First-principles data

* 3R graphite (carbon), at p = 8 GPa: rev-vdW-DF2 mean atomic volume 7.8 Å3/atom [expt.: C (R-3m) at ambient pressure: volume 8.74 Å³/atom (diffraction)]
* Fe5PtNi2 in I4/mmm, tetragonal: PET-OMat-S (machine-learned potential) mean atomic volume 12.1 Å3/atom
* InB2N3 in P63/m, hexagonal, at p = 2 GPa: optB88-vdW mean atomic volume 10.9 Å3/atom
* Cd3Sn2SSe4 in R3m, rhombohedral: DFT-r2SCAN mean atomic volume 31.0 Å3/atom
* Ga2AsSb in Aem2, orthorhombic: DFT-PBEsol mean atomic volume 25.5 Å3/atom
* rhombohedral sulfur: r²SCAN+D3(BJ) mean atomic volume 23.1 Å3/atom [expt.: volume 23.56 Å³/atom (183 K, diffraction)]
* CaMgTi4O10 in Amm2, orthorhombic, uniaxial [001] strain of +0.5%: PET-OMat-S+D3(BJ) (machine-learned potential) mean atomic volume 14.0 Å3/atom
* Ir4Sb4TeS3 in R3: DFT-PBEsol mean atomic volume 19.2 Å3/atom
* CuHg2AlSe4 in Cm, monoclinic: DFT-PBEsol mean atomic volume 24.9 Å3/atom
* SrO4 in C2/c: DFT-r2SCAN mean atomic volume 12.4 Å3/atom
* Hg5Se4Te in R3m, rhombohedral, +3% (0001) biaxial strain: Stillinger-Weber (force field) mean atomic volume 30.1 Å3/atom
* BaCu2O2 in I41/amd, tetragonal, +3% (001) biaxial strain: CHGNet 0.3.0 (machine-learned potential) mean atomic volume 17.4 Å3/atom [expt.: unstrained BaCu2O2 (I41/amd): volume 16.48 Å³/atom (diffraction)]
* V3NbCo2 in P4/mmm: DFT-PBEsol mean atomic volume 12.8 Å3/atom
* Pb7SnSe8 in Fm-3m, cubic, +0.5% (001) biaxial strain: GFN1-xTB (tight binding) mean atomic volume 25.7 Å3/atom
* C16H10ZnN4O2 in P-1, triclinic: r²SCAN+D3(BJ) mean atomic volume 9.7 Å3/atom
* YMoN2 in R-3m, rhombohedral: PET-OMAD-S (machine-learned potential) mean atomic volume 11.5 Å3/atom
* Cu2CdSiTe4 in Aem2, orthorhombic: DFT-HSE06 mean atomic volume 28.4 Å3/atom
* Mg2Cd2ZnS5 in P1, triclinic, P1 chemical order, 55% hetero-pairs: DFT-HSE06 mean atomic volume 23.1 Å3/atom
* magnesium gallate in Cmce, orthorhombic: SevenNet-0+D3(BJ) (machine-learned potential) mean atomic volume 11.1 Å3/atom
* PbGe2Si5 in Pmm2, orthorhombic: DFT-PBEsol mean atomic volume 22.7 Å3/atom
* Ba4Mg3Zn in P4/mmm, tetragonal: PET-OMAD-S (machine-learned potential) mean atomic volume 37.1 Å3/atom
* ZrPt2In in Fm-3m, cubic: DFT-r2SCAN mean atomic volume 18.1 Å3/atom
* MnCoCd2 in P4/mmm, tetragonal: DFT-r2SCAN mean atomic volume 16.5 Å3/atom
* NbB4 in Immm, orthorhombic: optB88-vdW mean atomic volume 9.2 Å3/atom
* CrCo in P-6m2, hexagonal: MEAM (force field) mean atomic volume 11.3 Å3/atom
* wurtzite indium antimonide: DFT-HSE06 mean atomic volume 35.0 Å3/atom [expt.: InSb (F-43m): volume 33.98 Å³/atom (diffraction)]
* HfZrSe2Te2 in P-3m1, trigonal, -0.5% (0001) biaxial strain: rev-vdW-DF2 mean atomic volume 27.4 Å3/atom
* L10 NiPt in P4/mmm, +1.2% biaxial strain in the (100) plane: PET-OMat-S (machine-learned potential) mean atomic volume 13.5 Å3/atom
* MnZn12 in Im-3: DFT-r2SCAN mean atomic volume 14.9 Å3/atom
* Ta4W5 in C2/m, monoclinic: PET-OMat-S (machine-learned potential) mean atomic volume 17.0 Å3/atom
* VCo3 in P63/mmc, hexagonal, -1% (10-10) biaxial strain: DFT-HSE06 mean atomic volume 10.2 Å3/atom [expt.: unstrained VCo3 (P6/mmm): volume 11.21 Å³/atom (diffraction)]
* PtAu5 in P-62m, hexagonal, uniaxial [1-100] strain of -3%: PET-MAD-S 1.6 (machine-learned potential) mean atomic volume 17.3 Å3/atom